Calculations on TlKS₂ (space group P6̄m2) with PET-OMat-S (machine-learned potential) yield a Voigt–Reuss–Hill shear modulus of 6.36 GPa, a Young's modulus (Voigt–Reuss–Hill average) of 16.98 GPa, a single-crystal elastic constant C11 of 35.25 GPa, a single-crystal elastic constant C12 of 27.99 GPa, a single-crystal elastic constant C13 of 4.16 GPa and a single-crystal elastic constant C33 of 24.19 GPa.

With HSE12s+SOC, we obtain for Al₇GaN₄As₄ (space group R3m) (cell parameters taken from GaAl₇N₄P₄) a calculated VBM–CBM gap of 0.00 eV.

With r²SCAN, we obtain for Ba2Ca2Ag4As3P (space group Cm) a ρ of 5.890 g/cc, a mean nearest-neighbour (NN) spacing of 2.821 angstrom, an a of 18.38 angstrom, a b of 4.516 angstrom, a c-axis length of 7.823 angstrom and a β angle of the conventional unit cell of 115.2 deg.

Calculations on AlBN2 (space group R3m) (at 15 GPa) with r²SCAN yield a volumetric strain of -5.045 %.

Calculations on chalcostibite CuSbS₂ (uniaxially strained by -2.4% along [010]) with r²SCAN yield a softest optical mode frequency at q = 0 (negative if unstable) of 36.44 1/cm.

With rVV10, we obtain for Bi₂OS₂ (space group P4/nmm) a softest optical mode frequency at q = 0 (negative if unstable) of 24.03 1/cm.

Calculations on TiNbN (space group P4/nmm) with PBEsol yield a softest optical mode frequency at q = 0 (negative if unstable) of 136.7 1/cm.

With r²SCAN, we obtain for Cd₂MgO₃ (space group Cc) a ΔEf of -1.72 eV/atom.

With PBEsol, we obtain for InAgAuCu (space group P4₂/mmc) a bulk elastic modulus of 125 GPa.

With evGW0@PBEsol, we obtain for Ba₂SiGeO₆ (space group P2₁) a calculated VBM–CBM gap of 6.59 eV.

Calculations on Al₇Ni (space group Fm3̄m) with PBEsol yield a Voigt–Reuss–Hill shear modulus of 55.70 GPa, a Young's modulus (Voigt–Reuss–Hill average) of 141.5 GPa, a single-crystal elastic constant C11 of 201.5 GPa, a single-crystal elastic constant C12 of 53.36 GPa, a single-crystal elastic constant C44 of 45.97 GPa and a ν_VRH of 0.270.

With GFN1-xTB (tight binding), we obtain for AlGaP₂ (space group R3m) (+1.5% (0001) biaxial strain) (remark: without LO-TO splitting) a highest Γ-point phonon frequency of 361 1/cm.

With LDA, we obtain for Ga₅NiSc (space group P4/mmm) an average volume per atom of 15.2 Å3/atom.

With PBEsol, we obtain for L12 GaFe₃ (space group Pm3̄m) (-1% (001) biaxial strain) a softest optical mode frequency at q = 0 (negative if unstable) of 189.8 1/cm.

Calculations on Al₃AuSc₂ (space group R3̄m) with PBEsol yield a bulk elastic modulus of 106 GPa.

Calculations on WNbSiC₃ (space group P3m1) (biaxially strained by +1.6% in the (101̄0) plane, cell otherwise fixed) with r²SCAN-L yield an electronic DOS in a window of about ±0.2 eV centered on the Fermi energy of 0.446 states/eV per atom, an E(ε) − E(0) of 9.734 meV per atom and an average in-plane stress (tensile positive) of 7.952 GPa.

With r²SCAN, we obtain for PtRu₂ (space group P6̄m2) a ρ of 15.57 g/cc, a mean nearest-neighbour (NN) spacing of 2.662 angstrom, an a of 2.725 angstrom, a c-axis length of 13.17 angstrom and an average nearest-neighbor distance at the 12-coordinate Pt site of 2.739 angstrom.

Calculations on InCuMg₂S₄ (space group I4̄2m) with PET-OMat-S (machine-learned potential) yield a single-crystal elastic constant C44 of 31.72 GPa, a ν_VRH of 0.333, an isotropic aggregate VP of 5.210 km s⁻¹, an aggregate shear-wave velocity VS of 2.606 km s⁻¹ and a Debye temperature ΘD from the average sound velocity of 308.8 K.

With r²SCAN+SOC, we obtain for Fr4BiAsSb4 (space group Fmm2) (remark: doubtful: it includes the strain energy of another functional's geometry) a ΔEf of -0.46 eV/atom.

In the lab, unstrained GeBi4Te7 (layered, alternating Bi2Te3 quintuple and GeBi2Te4 septuple layers, PbBi4Te7 type, P-3m1) shows a band gap of 0.17 eV (single crystal, 23 K, ARPES). With GW (G0W0 from PBEsol), we obtain for GeBi4Te7 (space group P-3m1) (-0.8% uniaxial strain along [11-20]) a calculated VBM–CBM gap of 0.81 eV.

Calculations on SnAgPdZr (space group F4̄3m) with HSE06 yield a softest optical mode frequency at q = 0 (negative if unstable) of 96.44 1/cm.

Calculations on AlYN₂ (space group P3m1) (uniaxially strained by -1.5% along [11̄00]) with QSGW yield a calculated VBM–CBM gap of 3.39 eV.

With WC, we obtain for Ca₂STe (space group R3m) a calculated VBM–CBM gap of 2.27 eV.

With HSE06, we obtain for WPd3 (space group P63/mmc) a softest optical mode frequency at q = 0 (negative if unstable) of 94.38 1/cm.

As measured, PdY (phase not stated) has a formation enthalpy of -190 kJ/mol, or -0.984 eV/atom (298 K, high temperature calorimetry). With RPA@r²SCAN, we obtain for PdY (space group Cmcm) a ΔEf of -0.91 eV/atom.

With PET-MAD-S 1.6 (machine-learned potential), we obtain for Zn₇S₂Te₅ (space group R3m) a single-crystal elastic constant C44 of 23.80 GPa, a ν_VRH of 0.284, an isotropic aggregate VP of 4.067 km s⁻¹, an aggregate shear-wave velocity VS of 2.232 km s⁻¹ and a Debye temperature ΘD from the average sound velocity of 250.4 K.

Calculations on InKC₂O₆ (space group R3̄) (+0.8% (0001) biaxial strain) with PBEsol yield an average volume per atom of 13.3 Å3/atom.

Calculations on Ca6Mg2CuAg3 (space group I4mm) with BEEF-vdW yield an average volume per atom of 27.8 Å3/atom.

With rev-vdW-DF2, we obtain for Au₄Rb₃Cs₃I₂ (space group C2/m) an average volume per atom of 48.9 Å3/atom.

With r²SCAN, we obtain for SrTe₂ (space group I4/mcm) a Voigt–Reuss–Hill shear modulus of 20.85 GPa, a Young's modulus (Voigt–Reuss–Hill average) of 52.12 GPa, a single-crystal elastic constant C11 of 58.87 GPa, a single-crystal elastic constant C12 of 38.34 GPa and a single-crystal elastic constant C13 of 17.09 GPa.

Calculations on PdFe₂ (space group Fd3̄m) with HSE06 yield a net magnetic moment μ of 2.06 μB/atom.

Calculations on ZrSn2Se6 (space group C2/m) with rVV10 (remark: without LO-TO splitting) yield a highest Γ-point phonon frequency of 227 1/cm.